SnAl2SrO6 (I-42m, tetragonal) by LAK -> effective mass of electrons 0.39 m0
NbTiSr2O6 (P4/mmm, tetragonal) by SevenNet-l3i5 (machine-learned potential) (remark: without LO-TO splitting) -> highest-frequency Γ mode without LO–TO splitting 596 cm^-1
Ga2AlInO6 (R3) by HSE06@PBE -> computed band gap 4.01 eV
cubic AlLaO3 (Pm-3m, cubic), +4.5% biaxial strain in the (111) plane by DFT (PBE) -> computed smallest valence-to-conduction band gap at the same k-point 3.231 eV; vs experiment: unstrained AlLaO3 (R-3c): band gap 5.6 eV (single crystal, optical measurement)
ZnCaBr4 (P2/m, monoclinic) by DFT (LDA) -> effective mass of electrons 0.37 m0
MnOTe (Imm2), -2% biaxial strain in the (001) plane by MACE-MPA-0 (machine-learned potential) (remark: doubtful) -> strain energy per atom 0.655 meV per atom, average in-plane stress (σ_xx + σ_yy)/2 (tensile > 0) -0.362 GPa
TeMoO6 (P4/mmm), on the lattice of WMoO6 by DFT (PBE) (remark: doubtful) -> N(E) within ~0.2 eV of E_F 0.225 states/eV per atom
Al2PAs (R3m, rhombohedral), -1.5% uniaxial strain along [0001] by DFT (PBEsol) -> mean transverse strain ε_trans 0.333 %
L12 FeNi3 (Pm-3m, cubic) by DFT (LDA) -> atomic volume 10.3 Å3/atom; vs experiment: volume 11.14 Å³/atom (diffraction)
YGdO2 (R3m, rhombohedral), +2% biaxial strain in the (0001) plane by r2SCAN+rVV10 -> magnetic moment per atom 1.97 μB/atom
CdS (P63mc, hexagonal), on the lattice of CdSe by hybrid DFT (HSE06) -> computed smallest valence-to-conduction band gap at the same k-point 1.600 eV; vs experiment: unstrained CdS (wurtzite, P63mc): band gap 2.5 eV
Heusler ZnNi2Ge by PBE+SOC -> N(E) within ~0.2 eV of E_F 0.472 states/eV per atom, average electron speed at the Fermi level 6.402 10⁵ m/s
Si2CN4 (Aea2), +2% biaxial strain in the (001) plane by DFT (PBEsol) (remark: doubtful) -> reciprocal of the direction-averaged inverse hole effective mass 1.732 m0
Zr2HfSiO8 (Cm, monoclinic) by SevenNet-0 (machine-learned potential) -> lowest optical-branch frequency at the BZ center (negative for an imaginary mode) -345.9 cm^-1
NiPdPt2Fe2 (Cm, monoclinic), +1.2% uniaxial strain along [100] by DFT (LDA) -> maximum distance from Pt to its first-shell neighbors 2.657 Å, mean transverse strain ε_trans -0.385 %
Ni3Pt3Fe2 (Cmmm, orthorhombic) by MACE-MPA-0 (machine-learned potential) -> B_0 216 GPa